Formula; Symmetry; Case; Functional; Remark; Result; experiment
Ga4Al4ON7; Cm; far pair; HSE06; -; "computed widest band gap in the vicinity of the Fermi level 3.049 eV; computed E_LUMO − E_HOMO 0.000 eV"; -
Al₂CuZr; No. 12; neutral V_Zr center (20-fold site), 36-atom supercell; PBEsol; -; density of states N(E) averaged over approximately EF ± 0.4 eV 0.373 states/eV per atom; -
HfInSe₂; No. 160; -; r2SCAN; -; "density of states N(E) averaged over approximately EF ± 0.2 eV 0.391 states/eV per atom; average Fermi velocity 5.267 10⁵ m/s"; -
hexagonal molybdenum monophosphide; -; -; HSE06; -; density of states N(E) averaged over approximately EF ± 0.4 eV 0.304 states/eV per atom; -
TaTiNb5Pd; Immm; -; r2SCAN; -; "density of states N(E) averaged over approximately EF ± 0.4 eV 1.213 states/eV per atom; mixing enthalpy with respect to I4/mmm Ta₂Nb₅Pd and I4/mmm Ti₂Nb₅Pd 0.619 meV/atom"; -
CaSn2Te3; P-3m1; (10-10) surface, 3.9 Å film; r2SCAN; -; surface energy 0.4 J m⁻²; -
Ba2Ca4AlPb; P-1; -; r2SCAN; -; "density of states N(E) averaged over approximately EF ± 0.4 eV 0.716 states/eV per atom; mixing enthalpy with respect to Cmcm BaCa₂Al and Cmcm BaCa₂Pb 1.483 meV/atom"; -
Ag₆CaGa₄; No. 187; Pt_Ag center (10-fold site), substitution level 1/18; r2SCAN; -; "unit cell dimension a 7.387 Å; c-axis length 4.277 Å; average distance from the impurity site to the 10 nearest atoms 2.867 Å; lattice volume change on a per-atom basis -0.718 %"; -
GaPdZr₂; No. 123; -; PET-OMat-S (machine-learned potential); -; formation enthalpy -0.6 eV/atom; -
MoNb₂Ti; No. 225; -; PBEsol; without LO-TO splitting; highest phonon wavenumber at q = 0 (without LO–TO splitting) 239 cm-1; -
CCo₂FeSc; No. 123; neutral V_C center, 30-atom supercell; r2SCAN+rVV10; doubtful; "density of states N(E) averaged over approximately EF ± 0.4 eV 0.556 states/eV per atom; near-EF spin polarization -18.57 %; total magnetic moment per cell 16.96 μ_B; largest local spin magnetic moment μ_spin 2.714 μ_B"; -
H₂S₂SeTh₂; No. 166; -; rVV10; -; computed smallest valence-to-conduction band gap at the same k-point 2.553 eV; -
kesterite AgCuSe₄SnZn; -; Ge_Sn center, substitution level 1/4; PBEsol; -; "computed widest band gap in the vicinity of the Fermi level 0.217 eV; computed E_LUMO − E_HOMO 0.025 eV"; AgCuSe4SnZn (alloy, I-4): band gap 1.12 eV (film)
Rb3K3Pd3SiC5; P31m; close pair; optB88-vdW; doubtful: it includes the strain energy of another functional's geometry; defect pairing energy (negative when pairing is favourable) -0.563 eV; -
(101) AuGaZr₄ surface; No. 124; 8.4-Å-thick slab; r2SCAN; -; surface energy 1.7 J m⁻²; -
CGa₆Zr₁₀; No. 162; neutral Bᵢ center, 34-atom cell, chemical potentials of the pure elements; PBEsol; -; ΔEf -1.3 eV; -
CoPtCu; P4mm; (110) surface, 5.7 Å film; PBEsol+DMFT; -; "largest screened d-shell local moment in the paramagnetic phase 1.721 μ_B; instantaneous d-shell moment (maximum over sites) 1.947 μ_B; QP mass enhancement 4.364"; -
GeSi₄Sn; No. 156; -; r2SCAN; -; "unit cell dimension a 4.000 Å; c-axis length 19.73 Å"; -
Ga₂Se₂Te; No. 109; Sb_Se center, substitution level 1/12; BEEF-vdW; doubtful: it includes the strain energy of another functional's geometry; substitutional energy 1.7 eV; -
N₄Nb₂TaTi; No. 99; -; PBEsol; -; V/N 10 Å³ per atom; -
alpha-MoB2; P6/mmm; -; r2SCAN+SOC; -; density of states N(E) averaged over approximately EF ± 0.4 eV 0.477 states/eV per atom; -
HfGeTe; P4/nmm; (100) surface, 3.8 Å film; HSE06; -; computed energy gap 0.0 eV; -
AgCd2GaSe4; I-42m; -; PBEsol; -; computed smallest valence-to-conduction band gap at the same k-point 0.318 eV; AgCd2GaSe4 (Pmn21): band gap 1.7 eV (293 K, optical absorption edge)
In₃PSi₃Te₈; No. 1; two solute atoms near each other; HSE06+D3(BJ); doubtful: it includes the strain energy of another functional's geometry; defect pairing energy (negative when pairing is favourable) -0.005 eV; -